Computed values

DFT (PBEsol) predicts that YbHgSn (P63mc) (+2% biaxial strain in the (0001) plane) has a volume of 25.5 Å³/atom.

hybrid DFT (HSE06) gives P2Zn (#194) a volume of 15.8 Å³/atom. When P2Zn (P43212) is measured, the volume is 19.82 Å³/atom (diffraction).

PET-OMat-S (machine-learned potential) gives MnO3Sr2 (#71) a volume of 15.1 Å³/atom.

r2SCAN+D3(BJ) predicts that HNaTe (#11) has a volume of 23.2 Å³/atom.